DFT results

We ran PBE+U on La₃NiPbO₈ (space group No. 63) and found that its lattice constant a is 6.082 angstrom, its unit-cell edge length b is 17.87 angstrom and its unit-cell parameter c is 7.449 angstrom.
We ran DFT (PBEsol) on Sn₄S₅Se₃ (space group No. 8) (+1.6% strain applied along the [100] axis) and found that its lattice constant a is 12.97 angstrom, its unit-cell edge length b is 7.516 angstrom, its unit-cell parameter c is 7.379 angstrom, its mass density is 4.909 g/cm3, its average nearest-neighbour interatomic distance is 2.610 angstrom and its smallest first-neighbour distance of tin is 2.579 angstrom.
We ran DFT (PBE) on SnSi4C5 (space group R3m) (at 6 GPa) and found that its lattice constant a is 3.162 angstrom, its unit-cell parameter c is 39.04 angstrom, its mass density is 4.291 g/cm3, its average nearest-neighbour interatomic distance is 1.892 angstrom, its smallest first-neighbour distance of carbon is 1.834 angstrom and its longest C bond length in the first coordination shell is 2.050 angstrom.
We ran DFT (PBE) on HfW₂MoN₄ (space group No. 156) and found that its lattice constant a is 2.899 angstrom, its unit-cell parameter c is 11.62 angstrom, its mass density is 13.70 g/cm3, its average nearest-neighbour interatomic distance is 2.197 angstrom, its smallest first-neighbour distance of hafnium is 2.264 angstrom and its longest Hf bond length in the first coordination shell is 2.280 angstrom.
When K₃NiF₅ (space group No. 127) is calculated with PBE+U, the lattice constant a is 7.138 angstrom and the unit-cell parameter c is 6.298 angstrom.
We ran DFT (PBE) on Tm₄CrGa₆Sn₆ (space group No. 229) and found that its lattice constant a is 9.047 angstrom.
We ran DFT (PBEsol) on Ag₃Au₃Sb₂ (space group No. 160) (at 4 GPa) and found that its lattice constant a is 4.702 angstrom, its unit-cell parameter c is 23.01 angstrom, its mass density is 13.09 g/cm3, its average nearest-neighbour interatomic distance is 2.859 angstrom, its smallest first-neighbour distance of silver is 2.833 angstrom and its longest Ag bond length in the first coordination shell is 3.328 angstrom.
We ran DFT (PBE) on In₃GaAlSb₅ (space group No. 1) (Cm-ordered, unlike-pair fraction 37%) and found that its lattice constant a is 4.567 angstrom, its unit-cell edge length b is 7.923 angstrom, its unit-cell parameter c is 10.25 angstrom, its mass density is 5.147 g/cm3 and its average nearest-neighbour interatomic distance is 2.767 angstrom.
We ran DFT (PBE) on delta′-NbN (space group P63/mmc) (-3% biaxial strain in the (11-20) plane) and found that its lattice constant a is 2.932 angstrom, its unit-cell parameter c is 5.397 angstrom, its mass density is 8.624 g/cm3, its average nearest-neighbour interatomic distance is 2.161 angstrom, its smallest first-neighbour distance of niobium is 2.161 angstrom and its longest Nb bond length in the first coordination shell is 2.192 angstrom. As measured, unstrained NbN (phase not stated) has a density of 8470 kg/m³, or 8.47 g/cm³. As measured, unstrained NbN (δ', anti-NiAs type, P63/mmc) has a = 2.968, c = 5.549 Å (298 K).
When ZrTiS₄ (space group No. 164) (biaxially strained by +2.4% in the (0001) plane) is calculated with PBE+D3(BJ), the lattice constant a is 3.593 angstrom, the unit-cell parameter c is 11.12 angstrom, the mass density is 3.571 g/cm3, the average nearest-neighbour interatomic distance is 2.506 angstrom, the smallest first-neighbour distance of sulfur is 2.463 angstrom and the longest S bond length in the first coordination shell is 2.549 angstrom.
We ran DFT (PBEsol) on HfSiC₂ (space group No. 186) (at 5 GPa) and found that its lattice constant a is 3.315 angstrom, its unit-cell parameter c is 10.62 angstrom, its mass density is 7.579 g/cm3, its average nearest-neighbour interatomic distance is 1.929 angstrom, its smallest first-neighbour distance of silicon is 1.838 angstrom and its longest Si bond length in the first coordination shell is 1.980 angstrom.
When CuPt-ordered InGaSb₂ is calculated with DFT (PBEsol), the lattice constant a is 4.465 angstrom, the unit-cell parameter c is 21.94 angstrom, the mass density is 5.628 g/cm3, the average nearest-neighbour interatomic distance is 2.693 angstrom, the smallest first-neighbour distance of antimony is 2.646 angstrom and the longest Sb bond length in the first coordination shell is 2.818 angstrom.
We ran DFT (PBE) on In₂PAs (space group No. 115) and found that its lattice constant a is 4.288 angstrom, its unit-cell parameter c is 6.066 angstrom, its mass density is 4.996 g/cm3 and its average nearest-neighbour interatomic distance is 2.612 angstrom.
When TiWCP (space group No. 160) is calculated with DFT (PBEsol), the lattice constant a is 3.133 angstrom, the unit-cell parameter c is 17.57 angstrom, the mass density is 9.160 g/cm3, the average nearest-neighbour interatomic distance is 2.214 angstrom, the smallest first-neighbour distance of titanium is 2.096 angstrom and the longest Ti bond length in the first coordination shell is 2.096 angstrom.
We ran r2SCAN meta-GGA on Ru₃IrO₈ (space group No. 12) (biaxially strained by -1.5% in the (001) plane) and found that its lattice constant a is 8.837 angstrom, its unit-cell edge length b is 6.173 angstrom, its unit-cell parameter c is 4.583 angstrom, its mass density is 8.282 g/cm3, its average nearest-neighbour interatomic distance is 1.942 angstrom and its smallest first-neighbour distance of ruthenium is 1.937 angstrom.
When MoReSe4 (space group P-6m2) is calculated with rev-vdW-DF2, the lattice constant a is 3.305 angstrom, the unit-cell parameter c is 12.85 angstrom, the mass density is 8.167 g/cm3, the average nearest-neighbour interatomic distance is 2.537 angstrom, the smallest first-neighbour distance of selenium is 2.532 angstrom and the longest Se bond length in the first coordination shell is 2.542 angstrom.
We ran DFT (PBEsol) on InGaN₂ (space group No. 156) (biaxially strained by -3% in the (112̄0) plane) and found that its lattice constant a is 3.303 angstrom, its unit-cell parameter c is 16.01 angstrom, its mass density is 6.808 g/cm3, its average nearest-neighbour interatomic distance is 1.989 angstrom, its smallest first-neighbour distance of nitrogen is 1.900 angstrom and its longest N bond length in the first coordination shell is 2.141 angstrom.
We ran PBE+D3(BJ) on Hf3TiS8 (space group P2/m) and found that its lattice constant a is 6.153 angstrom, its unit-cell edge length b is 3.554 angstrom, its unit-cell parameter c is 11.40 angstrom, its mass density is 5.593 g/cm3, its average nearest-neighbour interatomic distance is 2.497 angstrom and its interaxial angle β in the conventional cell is 90.05 degrees.
When PdPb2 (space group I4/mcm) is calculated with r2SCAN meta-GGA, the lattice constant a is 6.939 angstrom, the unit-cell parameter c is 5.907 angstrom, the mass density is 12.16 g/cm3, the average nearest-neighbour interatomic distance is 2.976 angstrom, the smallest first-neighbour distance of palladium is 2.953 angstrom and the longest Pd bond length in the first coordination shell is 2.988 angstrom. Experimentally, it has a = 6.849, c = 5.833 Å (CuAl2 type, X-ray diffraction).
We ran DFT (PBEsol) on La2NiSiSe6 (space group P4/mmm) (at 5 GPa) and found that its lattice constant a is 4.683 angstrom, its unit-cell parameter c is 9.428 angstrom, its mass density is 6.733 g/cm3, its average nearest-neighbour interatomic distance is 2.508 angstrom and its average distance from the Se site to its 2 nearest neighbors is 2.347 angstrom.
When W₆C₅ (space group No. 12) is calculated with DFT-LDA, the lattice constant a is 5.247 angstrom, the unit-cell edge length b is 9.089 angstrom, the unit-cell parameter c is 5.227 angstrom, the mass density is 16.43 g/cm3, the average nearest-neighbour interatomic distance is 2.133 angstrom and the interaxial angle β in the conventional cell is 109.4 degrees.
When BaCuF4 (space group Cmc21) (-2% uniaxial strain along [001]) is calculated with DFT (PBEsol), the lattice constant a is 4.361 angstrom, the unit-cell edge length b is 14.01 angstrom, the unit-cell parameter c is 5.480 angstrom, the mass density is 5.494 g/cm3, the average nearest-neighbour interatomic distance is 2.084 angstrom and the smallest first-neighbour distance of copper is 1.918 angstrom. Experiment gives BaCuF4 (Cmc21) a = 4.476, b = 13.972, c = 5.551 Å (diffraction, on the paper's own axes).
We ran DFT (PBEsol) on KYAg₁₀ (space group No. 191) and found that its lattice constant a is 5.528 angstrom, its unit-cell parameter c is 9.164 angstrom, its mass density is 8.263 g/cm3, its average nearest-neighbour interatomic distance is 2.844 angstrom, its smallest first-neighbour distance of potassium is 3.191 angstrom and its longest K bond length in the first coordination shell is 3.604 angstrom.
When AuSbAsI (space group No. 156) (at 2 GPa) is calculated with DFT (PBE), the lattice constant a is 3.994 angstrom, the mass density is 8.448 g/cm3, the average nearest-neighbour interatomic distance is 2.850 angstrom and the I-site bond distance averaged over the first neighbor shell is 3.087 angstrom.